DFT results

crystal  space group  system  theory  remark  result  lab value
VHfO3  R-3  (01-15) face  r2SCAN  -  surface energy σ 1.46 J m⁻²  -
Zr4BeSr23O32  Cm  (001) face  r2SCAN  may be polar  surface energy σ 0.64 J m⁻²  -
Nb2F5  Im-3m  -  r2SCAN  -  formation energy -3.04 eV/atom  -
Al2Ga2Rh2Mn  R-3m  -  r2SCAN  -  modulus of rigidity (G) 70 GPa; modulus of elasticity in tension 182 GPa  -
Sn7InCu4Rh4Zr8  P2  -  r2SCAN  -  average vacancy-set energy 2.58 eV  -
Pt6NiSc  Fm-3m  -  r2SCAN  -  mean atomic volume 15.1 Å³/atom  -
Mn3In3TiSbO12  P213  -  r2SCAN+U  -  modulus of rigidity (G) 65 GPa; modulus of elasticity in tension 171 GPa  -
Pd2Mn  Pnma  -  r2SCAN  -  modulus of rigidity (G) 61 GPa; modulus of elasticity in tension 161 GPa  -
Ga6Te5Se  P-62m  -  r2SCAN+rVV10  -  bulk modulus B 27 GPa  -
α-germanium(II) selenide  Pnma  -  r2SCAN  -  mean atomic volume 24.8 Å³/atom  volume 22.57 Å³/atom (diffraction)
SrBi6O20P4  P-1  -  r2SCAN  -  calculated band gap 4.15 eV  -
InCs3O3  Cmce  -  HSE06  -  formation energy -1.28 eV/atom  -